Formula & Symmetry & Case & measured & Functional & Result \\
\hline
β-Y2Si2O7 & C2/m & - & density = 4.02 g/cm³ (β, theoretical (X-ray) density), a = 6.873, b = 8.97, c = 4.718 Å (298 K, on the paper's own axes) & DFT-r2SCAN & crystallographic density Dx 4.007 g cm⁻³; mean nearest-neighbour (NN) spacing 1.740 Å; lattice parameter a 6.885 Å; lattice constant b 8.991 Å; length of lattice vector c 4.733 Å; angle between the a and c axes of the conventional cell 101.8 deg \\
RhSn & P63/mmc, no. 194 & on the lattice of RhBi & - & DFT (LDA) & minimum optical phonon frequency ω_min at the Γ point (imaginary modes negative) 107.4 cm^-1 \\
Sc2AlN3 & I4/mmm, no. 139 & at 3 GPa & - & DFT-HSE06 & relative change in volume ΔV/V0 -1.308 % \\
ZnRh2O4 spinel & - & - & band gap = 2.2 eV (spinel, approximate) & DFT-HSE06 & calculated VBM–CBM gap 2.90 eV \\